First-principles data

1. AlGa2P2As (#156): PET-OMat-S (machine-learned potential) volume 22 Å3/atom
2. NbTaO5 (#8): GGA-PBEsol volume 14 Å3/atom
3. PtTi2Se2Te4 (#156), -4.5% uniaxial strain along [11-20]: rev-vdW-DF2 volume 25 Å3/atom
4. wurtzite InP: GGA-PBE volume 26 Å3/atom; vs expt.: InP (F-43m): volume 25.41 Å³/atom (diffraction)
5. Sn4S2TeSe (#6), -1.2% biaxial strain in the (001) plane: rVV10 volume 29 Å3/atom
6. rutile TiO2 (P42/mnm), +1.5% biaxial strain in the (001) plane: DFT-LDA volume 10 Å3/atom; vs expt.: unstrained TiO2 (P42/mnm): volume 10.41 Å³/atom (diffraction)
7. Co (#225), -2.4% biaxial strain in the (001) plane: PET-OMat-S (machine-learned potential) volume 11 Å3/atom; vs expt.: unstrained Co (Fm-3m): volume 11.13 Å³/atom (291 K, diffraction)
8. BaCO3 (#194): GGA-PBEsol volume 14 Å3/atom; vs expt.: BaCO3 (Pnma): volume 15.23 Å³/atom (diffraction)
9. SnPbSr2O6 (#12), +3% biaxial strain in the (001) plane: GGA-PBE volume 15 Å3/atom
10. B2 TiRu (Pm-3m): optB88-vdW volume 15 Å3/atom; vs expt.: volume 14.42 Å³/atom (diffraction)
11. FeLi3F6 (#148): PET-OMat-S (machine-learned potential) volume 11 Å3/atom
12. Pb4SSe2Te (#8): GGA-PBE volume 31 Å3/atom
13. MoTiN2 (#187): r2SCAN meta-GGA volume 11 Å3/atom
14. TiNbAl2 (Pmmm): GGA-PBE volume 16 Å3/atom
15. ZnCs4Cl6 (#229), at 4.5 GPa: PET-MAD-S 1.6 (machine-learned potential) volume 34 Å3/atom
16. CrZr2N3 (#187), at 4 GPa: DFT-LDA volume 10 Å3/atom
17. Pd5Ba (#191): r2SCAN meta-GGA volume 19 Å3/atom
18. AlB2-type VB2: LAK volume 8 Å3/atom; vs expt.: volume 7.93 Å³/atom (295 K, diffraction)
19. Sc2Mo4Al3C3 (Cmcm), +1.6% biaxial strain in the (001) plane: SevenNet-0 (machine-learned potential) volume 15 Å3/atom
20. SnTaS3Se (#156): PBE+D3(BJ) volume 21 Å3/atom
21. Ti6BSi2 (#189): GGA-PBEsol volume 14 Å3/atom; vs expt.: volume 14.86 Å³/atom (diffraction)
22. MgSb (#61): PET-OMat-S (machine-learned potential) volume 29 Å3/atom
23. Al4GaInN6 (#156), at 7.5 GPa: PET-OMat-S (machine-learned potential) volume 11 Å3/atom
24. RuHfBa2O6 (#123), +0.8% biaxial strain in the (001) plane: GGA-PBEsol (remark: not the ground state; doubtful) volume 14 Å3/atom